First-principles data

Crystal	Symmetry	Case	experiment	Theory	Remark	Result
CoAu2Cu3	P2/m	biaxial ε_∥ = +0.5%, (001) plane	-	GGA-PBE	-	atomic volume 14.0 Å3/atom
Hg5Zn3S7Se	P3m1	-	-	PET-OMat-S (machine-learned potential)	-	atomic volume 24.8 Å3/atom
MnAg3	Pmm2	-	-	PET-OMat-S (machine-learned potential)	-	atomic volume 17.3 Å3/atom
MgPb2TeO6	Fm-3m	+0.5% biaxial strain in the (001) plane	-	CHGNet 0.3.0 (machine-learned potential)	-	strain energy 0.335 meV/atom; avg. in-plane stress (+ = tension) 0.763 GPa
SnSiO4	Cmmm	-	-	GGA-PBE	-	a-axis length 6.331 Å; b-axis lattice constant 6.503 Å; c 2.978 Å; density ρ 5.711 g/cm³; mean nearest-neighbour distance 1.858 Å; shortest center-to-vertex distance in the Si coordination polyhedron 1.785 Å
TaRuAlCo	Pmmm	-	-	GGA-PBEsol	-	density ρ 11.22 g/cm³; mean nearest-neighbour distance 2.595 Å; a-axis length 3.061 Å; b-axis lattice constant 4.191 Å; c 4.245 Å; ⟨d⟩ from the Al site to its 12 NNs 2.732 Å
Ge4SSeTe2	C2/m	under 3 GPa pressure	-	PBEsol0	doubtful: the run may have ended in a false, metastable or unconverged electronic or spin state	calculated band gap 0.25 eV
SbNb2AsO10	Pm	biaxial ε_∥ = +3.6%, (001) plane	-	r²SCAN	-	atomic volume 13.7 Å3/atom
SnGe4SiN8	C2/m	-	-	GGA-PBEsol	doubtful: it includes the strain energy of another functional's geometry	formation enthalpy -0.18 eV per atom
akimotoite (magnesium metasilicate)	-	-	volume 8.75 Å³/atom (diffraction)	SevenNet-0 (machine-learned potential)	-	atomic volume 9.1 Å3/atom
ZrS2	-	sheet, on the lattice of TaS2	-	PW91+SOC	-	calculated band gap 0.00 eV
Cd6SSe5	P2/m	-	-	GGA-PBE	doubtful	near-Fermi-level density of states (DOS, window half-width ≈ 0.4 eV) 0.153 states/eV per atom